Calculations on GaNaTe2 (space group Cccm) with HSEsol yield a computed electronic band gap of 1.05 eV.
Calculations on C10H12N2 (space group Cc) with evGW@r²SCAN yield a computed electronic band gap of 5.71 eV.
With HSE, we obtain for MgSr4Te5 (space group I4/mmm) a computed electronic band gap of 2.23 eV.
With r²SCAN, we obtain for Ba5Bi2OS (space group P4/mmm) a computed electronic band gap of 0.83 eV.
With mBEEF, we obtain for Ru4RhHf5 (space group P4/mmm) (biaxially strained by +2% in the (001) plane) a computed electronic band gap of 0.00 eV.
Calculations on RuFeCoGa (space group P42/mmc) with GGA-PBEsol yield a computed electronic band gap of 0.00 eV.
Calculations on CmS2 (space group Fm-3m) with GGA-PBEsol yield a computed electronic band gap of 0.00 eV.
With evGW0@r²SCAN, we obtain for Hg2Cd2MgTe5 (space group Imm2) (biaxially strained by +1.5% in the (001) plane) a computed electronic band gap of 0.97 eV.
Measurements on TiSn2O4 (P42/mbc) find an optical gap of 1.5 eV (roughly, the onset of the photovoltage, at an unstated temperature, by surface photovoltage spectroscopy, on a powder). With DD-RSH-CAM, we obtain for TiSn2O4 (space group P42/mbc) (+3% [110] uniaxial strain, lateral dimensions fixed) a computed electronic band gap of 2.49 eV.
Calculations on MoCu2Te4 (space group I-42m) with GW (G₀W₀@HSE06) yield a computed electronic band gap of 0.97 eV.
With HSE, we obtain for GaInSSe2 (space group P3m1) (in the InSbSSe2 lattice) a computed electronic band gap of 0.69 eV.
Calculations on C6H8N2O2 (space group P21/c) with DFT-LDA yield a computed electronic band gap of 2.14 eV.
Calculations on C28H26Pb2 (space group P-1) with M08-SO yield a computed electronic band gap of 3.62 eV.
With HSE, we obtain for HgGe2SnTe4 (space group Cmmm) a computed electronic band gap of 0.00 eV.
With r²SCAN, we obtain for ScCsSe2 (space group Immm) (at a pressure of 8 GPa) a computed electronic band gap of 1.52 eV.
With vdW-DF-C09, we obtain for HfTiVSe6 (space group P3m1) a computed electronic band gap of 0.00 eV.